We ran PBE+D3 on MgCd4SSe4 [Imm2] (remark: doubtful: it includes the strain energy of another functional's geometry) and found that its formation energy is -0.8 eV/atom. When Bi2Sb2Se3Te3 [Cm] is calculated with HSE06@PBE, the calculated electronic band gap is 0.5 eV. When the (001) rutile-type silicon(IV) oxide surface (4.0 Å thin film) is calculated with GGA-PBE, the conduction band minimum below the vacuum level is 5.1 eV. In experiments on SiO2 (phase not stated), the electron affinity is 0.9 eV. When the (110) fcc gold surface (13.3 Å thin film) is calculated with PET-OMAD-S (machine-learned potential), the surface energy σ is 1.2 J m⁻². Measurements on Au (fcc, Fm-3m) find a mean surface energy of 1.4 J/m² (solid surface tension). When SnPbZrTiO6 [R3m] is calculated with LDA+U, the average electron effective mass is 1.10 m0. We ran GGA-PBEsol on a substitutional Te impurity at the Sb site (next to 1 Cu and 3 Mg) in trigonal CuMgSrSb2 [P3m1] (substitution level 1/12) and found that its electronic density of states near the Fermi level (within about 0.4 eV) is 0.372 states/eV per atom. When MnTe2 [Pa-3] is calculated with HSEsol, the maximum site-projected spin moment is 4.181 μ_B. Measurements on it find an ordered moment of 5 μB (cubic, for Mn, 4.2 K). We ran GGA-PBE on H2NiSO5 [C2/c] and found that its length of lattice vector a is 6.760 angstrom, its unit cell dimension b is 7.814 angstrom, its length of lattice vector c is 7.493 angstrom, its density ρ is 3.236 g/cm³, its ⟨dNN⟩ is 1.391 angstrom and its conventional unit cell angle β is 116.4 deg. In experiments on H2NiSO5 (C2/c), a = 6.829, b = 7.605, c = 7.463 Å (monoclinic kieserite type (alpha), single crystal, 293 K, C2/c setting, single-crystal XRD, on the paper's own axes) and the density is 3.357 g/cm³ (monoclinic, 293 K, X-ray density, powder X-ray diffraction). When In4GaP2As3 [Cm] is calculated with WC, the calculated highest occupied to lowest unoccupied eigenvalue gap is 0.000 eV. We ran MS2 on the (11-20) trigonal Ga3P2As surface [P3m1] (5.8 Å thin film) and found that its valence band maximum below the vacuum level is 5.4 eV. We ran GGA-PBE on rhombohedral ordered Cd0.5Hg0.5S [R3m] and found that its length of lattice vector a is 4.217 angstrom and its length of lattice vector c is 20.61 angstrom. We ran revTPSS on Ga substituting for C (site 1 of 2) in SnC3O8 [C2] (1 in 6) and found that its net magnetic moment of the simulation cell (spin only) is 1 μ_B and its maximum site-projected spin moment is 0.305 μ_B.